First-principles data

Formula  Symmetry  System  Method  Remark  Result  experimental value
YSi2  C2/m  -  r²SCAN  -  density of states within about 0.2 eV of the Fermi level 0.346 states/eV per atom; Drude plasma energy (mean over directions) 4.389 eV; resistivity times mean free path, ρλ (mean over directions) 18.30 10⁻¹⁶ Ω m²  -
PbSe2  Pa-3  +2.4% biaxial strain in the (111) plane, other dimensions held  r²SCAN  -  energy relative to the unstrained cell 9.235 meV/atom; mean in-plane stress, positive in tension 1.862 GPa  -
PdAu  R-3m, rhombohedral  -  HISS  -  calculated band gap 0.00 eV  -
SnSiO4  C2221, orthorhombic  -  WC  -  electron effective mass 0.55 m_e  -
HfVW2  F-43m  on the lattice of NbVW2  HSEsol  -  density of states within about 0.2 eV of the Fermi level 0.921 states/eV per atom; mean Fermi velocity 6.133 10⁵ m/s  -
Sn2Hg4Se5Te  P3m1, trigonal  -  PET-OMAD-S (machine-learned potential)  -  shear modulus (Hill average) 5.03 GPa; Young's modulus (Hill average) 14.28 GPa; elastic constant C11 60.60 GPa; elastic constant C12 56.65 GPa; elastic constant C13 27.01 GPa; elastic constant C33 20.67 GPa  -
LaCuSi  P63/mmc  -  GGA-PBEsol  -  density 6.155 g/cm³; mean distance to the nearest neighbour 2.668 Å; lattice constant a 4.188 Å; lattice constant c 8.189 Å; mean distance from the La site to its 12 nearest neighbours 3.168 Å  a = 4.265, c = 8.154 Å (diffraction)
Cs2PbBr2ClI  I4mm, tetragonal  -  GGA-PBEsol  -  formation energy -1.53 eV/atom  -
V2MnRu3  P4/mmm, tetragonal  -  HSE  not the ground state  calculated band gap 0.00 eV  -
orthorhombic Ag3Sn  -  uniaxial strain ∥ [010]: +1.5%, transverse dimensions constant  rev-vdW-DF2  -  density of states within about 0.2 eV of the Fermi level 0.268 states/eV per atom  -
WPt2Ni2  C2/m, monoclinic  -  SevenNet-0 (machine-learned potential)  doubtful: it relaxed to a cell whose proportions differ from the given one's by over 8%  shear modulus (Hill average) 59.59 GPa; Young's modulus (Hill average) 165.8 GPa; Poisson's ratio (Hill average) 0.391; longitudinal speed of sound in a polycrystal 4.441 km/s; transverse speed of sound in a polycrystal 1.877 km/s; elastic Debye temperature 264.9 K  -
PdAgO2  P63/mmc, hexagonal  -  PBEsol+DMFT  -  largest lasting moment of a d shell in the paramagnet 0.621 μB; largest instantaneous moment of a d shell 1.263 μB; mass enhancement of the quasiparticles 1.929  -
CaFe2O3  Immm, orthorhombic  -  HSE  -  largest spin moment on one atom 3.586 μB  -
Li5AlO4  P2/m, monoclinic  -  r²SCAN  -  electron effective mass 0.62 m_e  -
NbZr3CN3  Pmm2, orthorhombic  -  GGA-PBEsol  -  volume 11.7 Å³/atom  -
BiIn2SbTe6  Pm, monoclinic  +3% biaxial strain parallel to (001), zero out-of-plane strain  HSE06+D3(BJ)  -  calculated band gap 0.62 eV  -